DFT results

ordered Hf₀.₂Ti₀.₈Se₁.₆Te₀.₄ in #164, Zr substitutional on Ti (site 1 of 2), 1 out of 12; r2SCAN+rVV10; density of electronic states g(E) within roughly 0.4 eV on either side of the Fermi level 0.358 states/eV per atom
CaCu₄P₂ in #166; HSE06; density of electronic states g(E) within roughly 0.4 eV on either side of the Fermi level 0.095 states/eV per atom
TiPd₂ in #139, Au substitutional on Ti, 20% Au substitution; LDA; density of electronic states g(E) within roughly 0.4 eV on either side of the Fermi level 0.653 states/eV per atom
Cu₂VSe₄ in #111; LDA; density of electronic states g(E) within roughly 0.4 eV on either side of the Fermi level 0.628 states/eV per atom
L12 TiPd₃, Pt substitutional on Pd, 2.08% Pt substitution; PBEsol; density of electronic states g(E) within roughly 0.4 eV on either side of the Fermi level 0.876 states/eV per atom
Ti₂Ag in #139, Ir substitutional on Ti, 1 out of 18; HSE06 (remark: doubtful: this method may have relaxed the cell to another structure than the given one); density of electronic states g(E) within roughly 0.4 eV on either side of the Fermi level 0.533 states/eV per atom
L10 NiPt in P4/mmm; LDA; density of electronic states g(E) within roughly 0.4 eV on either side of the Fermi level 1.712 states/eV per atom; spin polarization near the Fermi level -22.17 %; maximum site-projected spin moment 0.516 μB [experiment: Ni0.5Pt0.5 (alloy, Fm-3m): ordered moment 0.28 μB (for Ni, magnetic diffuse neutron scattering)]
Y₅Ir₂Sb in #69, neutral Y vacancy (3-fold site), 32-atom supercell; HSE06; density of electronic states g(E) within roughly 0.4 eV on either side of the Fermi level 0.655 states/eV per atom